1. MgPbZn4S6 (R3m): LDA computed smallest direct gap 1.160 eV
2. zinc-blende GaP (F-43m), +0.8% biaxial strain in the (001) plane: GW (G₀W₀@PBE) computed smallest direct gap 2.304 eV [experimental value: unstrained GaP (F-43m): smallest direct gap 2.78 eV (E0 end point of the alloy series)]
3. 1T-SnSe2 (P-3m1), +2% biaxial strain in the (0001) plane, other dimensions held: vdW-DF computed smallest direct gap 0.287 eV [experimental value: unstrained SnSe2 (CdI2 type, P-3m1): smallest direct gap 1.97 eV (single crystal, 77 K, allowed direct transitions, optical absorption edge)]
4. ordered In₀.₅Ga₀.₅Se (P6₃mc, hexagonal): HSE06@PBE computed smallest direct gap 1.086 eV
5. ZrRuN2 (R-3m), +3% uniaxial strain along [11-20]: r2SCAN computed smallest direct gap 1.013 eV
6. ScAl₃O₆ (Cm, monoclinic): PBEsol computed smallest direct gap 4.284 eV
7. beta-Mg₃As₂ (P3̄m1, trigonal): r2SCANh computed smallest direct gap 2.113 eV [experimental value: Mg3As2 (cubic, Ia-3): band gap 2.6 eV]
8. GaIn₂PAs₂ (I4̄m2, tetragonal): r2SCAN+rVV10 computed smallest direct gap 0.261 eV
9. rock-salt MgSe, -1.2% biaxial strain in the (111) plane: PBE+D4 computed smallest direct gap 2.457 eV [experimental value: unstrained MgSe (zincblende, F-43m): band gap 4.0 eV]
10. MgCdGe₂O₆ (Pmn2₁, orthorhombic), on the lattice of MgCdSn2O6: PBEsol computed smallest direct gap 0.629 eV
11. Y₂AlN₃ (Immm, orthorhombic): r2SCAN computed smallest direct gap 1.609 eV
12. ordered Sc₀.₈In₀.₂N (R3̄m, rhombohedral), -3% biaxial strain in the (0001) plane: PBEsol computed smallest direct gap 1.070 eV
13. BeSc₂P₂S (P6̄m2, hexagonal), at 1.5 GPa: PBE0 computed smallest direct gap 2.619 eV
14. BaPbTiO₄ (I4mm, tetragonal): PBE+U computed smallest direct gap 2.625 eV
15. Ta₂O₅ (Pmm2, orthorhombic), -1% uniaxial strain along [100]: PBE computed smallest direct gap 2.714 eV [experimental value: unstrained Ta2O5 (Amm2): band gap 4.0 eV (powder, diffuse reflectance)]
16. ScAl₂N₃ (Cm, monoclinic), +2.4% uniaxial strain along [100]: PBE computed smallest direct gap 3.543 eV